- As$_2$O$_2$Sr$_2$Zn$_3$ (space group I4/mmm): HSE06 lattice constant a 4.100 Å, unit cell dimension c 19.03 Å, density 5.742 g/cc, mean nearest-neighbour distance 2.401 Å, shortest interatomic distance 2.050 Å [lab value: a = 4.095 Å]
- BiPd$_6$Y (space group P4/mmm): r2SCAN lattice constant a 5.776 Å, unit cell dimension c 4.132 Å, density 11.28 g/cc, mean nearest-neighbour distance 2.874 Å, average bond length from Bi to its 12 closest atoms 2.909 Å